DFT results

Within r2SCAN, CoCuAl (space group Fmmm, orthorhombic) is found to have a magnetic moment per atom of 0.45 μB/atom.
CuAu-ordered GaAlAs₂ (+1% (001) biaxial strain) was studied in HSE06@PBE, where its calculated Eg^dir equals 1.419 eV.
GeSi₄C₄Sn (space group P3m1, trigonal) (-2% (101̄0) biaxial strain) was studied in PBEsol, where its N(E) within ~0.2 eV of EF equals 0.120 states/eV per atom, its E_strained − E_unstrained equals 10.61 meV/atom and its average in-plane stress (tensile positive) equals -6.744 GPa.
Within SevenNet-0 (machine-learned potential), half-Heusler HfNiSi (+3% (001) biaxial strain) is found to have an E_strained − E_unstrained of 19.96 meV/atom and an average in-plane stress (tensile positive) of 6.436 GPa.
Within PBE, NaLaZr₂O₆ (space group P4/mmm, tetragonal) (remark: doubtful) is found to have an electron effective mass m* of 0.62 m_0.
Within r2SCAN, AgCuAl2 (space group Cm) (+0.8% uniaxial strain along [001]) is found to have a calculated energy band gap of 0.00 eV.
Ba2YRuO6 (space group Fm-3m) was studied in PBE, where its maximum atom-resolved spin moment equals 1.955 μ_B. As measured, it has an ordered moment of 2.11 μB (powder, for Ru, 4.2 K, neutron diffraction).
TaNbC (space group P3m1, trigonal) was studied in r2SCAN, where its length of lattice vector a equals 3.123 Å, its lattice parameter c equals 14.89 Å, its density equals 11.32 g/cm³, its mean distance to the closest neighbouring atom equals 2.192 Å, its distance from niobium to the closest atom in its first coordination shell equals 2.201 Å and its longest Nb–X distance (X = first-shell neighbor) equals 2.202 Å.
Within LDA, GaAlAsSb (space group Pmm2, orthorhombic) (-1% (001) biaxial strain) is found to have an E_strained − E_unstrained of 1.634 meV/atom and an average in-plane stress (tensile positive) of -1.054 GPa.
Within SevenNet-l3i5 (machine-learned potential), HgSnSeTe (space group R3m, rhombohedral) is found to have a volume per atom of 28.3 A^3/atom.
A sheet of V2SSe3 (on the lattice of W2SSe3) was studied in r2SCAN, where its maximum atom-resolved spin moment equals 1.077 μ_B.
CoAuIn₅Sn (space group P4mm, tetragonal) (at 1.5 GPa) was studied in r2SCAN, where its N(E) within ~0.2 eV of EF equals 0.452 states/eV per atom, its near-EF spin polarization equals -14.49 % and its maximum atom-resolved spin moment equals 0.970 μ_B.
Within r²SCAN+D3(BJ), Bi₅GaSe₄Te₅ (space group P3m1, trigonal) is found to have a density of 7.412 g/cm³, a mean distance to the closest neighbouring atom of 2.945 Å, a length of lattice vector a of 4.222 Å, a lattice parameter c of 30.02 Å and an avg. NN distance at the Ga site (6 neighbors) of 2.844 Å.
Within r2SCAN, KV₄Mn₃O₁₂ (space group P1, triclinic) is found to have a maximum atom-resolved spin moment of 4.310 μ_B.
MnVN2Br2 (space group P-6m2) was studied in rev-vdW-DF2, where its volume per atom equals 17.2 A^3/atom.
Within r2SCAN, hcp Tl (+0.5% (0001) biaxial strain) (remark: doubtful: the k-mesh, or the interpolation on it, may be too coarse; without LO-TO splitting) is found to have a highest phonon wavenumber at q = 0 (without LO–TO splitting) of 84 1/cm.